First-principles data

Q: What does PET-OMAD-S (machine-learned potential) give for In₆AsP₂Sb₃ (P31m)?
A: The formation energy per atom is -0.09 eV per atom.

In the lab, CuInO2 (R-3m) shows a volume of 13.60 Å³/atom (diffraction).
Q: What does GGA-PBEsol give for delafossite CuInO₂?
A: The mean atomic volume is 13.6 Å³/atom.

Task: estimate the LDA result for HfGeSi₄N₈ (Pm) (remark: doubtful: it includes the strain energy of another functional's geometry).
Answer: mixing enthalpy with respect to Pm GeSi₂N₄ and Pm HfSi₂N₄ 21.01 meV atom⁻¹

Experimentally, MnZnTe2 (alloy, F-43m) has an optical gap of 2.0 eV (UV-vis-NIR absorption edge).
Q: What does GGA-PBE give for manganese zinc telluride (MnZnTe₂) (P4̄m2)?
A: The calculated widest gap in the density of states around E_F is 1.244 eV and the calculated occupied-unoccupied gap is 1.244 eV.

Q: What does GGA-PBE give for the (11-20) surface of GaAlP2 (R3m) (7.8 Å film)?
A: The mean NN distance is 2.352 Å, the slab thickness between the outermost nuclei is 6.257 Å and the minimum interatomic distance is 2.340 Å.

Q: What does GGA-PBEsol give for the (112̄0) surface of intermetallic RuCuAl₄ (R3̄m) (4.1 Å thick film)?
A: The specific surface energy is 1.54 J/m².

Q: What does r²SCAN give for the (110) surface of vacancy-ordered double perovskite Cs₂PtBr₆ (11.3 Å thick film)?
A: The mean NN distance is 2.768 Å, the slab thickness between the outermost nuclei is 11.07 Å and the minimum interatomic distance is 2.481 Å.

Task: estimate the GGA-PBE result for the neutral point defect Mg_Sb in magnesium iridium gallium antimonide (Mg₂Ir₄GaSb) (R3̄m) (32-atom supercell, elemental reference states).
Answer: energy of formation -1.98 eV

Q: What does r²SCAN give for manganese zinc sulfide (MnZnS₂) (Cm)?
A: The max. atomic spin moment m_s is 4.087 μ_B.

Task: estimate the r²SCAN result for Sc3InN4 (Pm-3m).
Answer: bulk modulus B_0 205 GPa

Q: What does GGA-PBEsol give for the (010) surface of titanium tantalum niobium oxide (TiTa₂NbO₈) (Imm2) (10.3 Å thick film)?
A: The calculated E_g is 0.00 eV.

Q: What does r²SCAN give for Au₃NbSe₂S₂ (Cmm2)?
A: The mean atomic volume is 26.8 Å³/atom.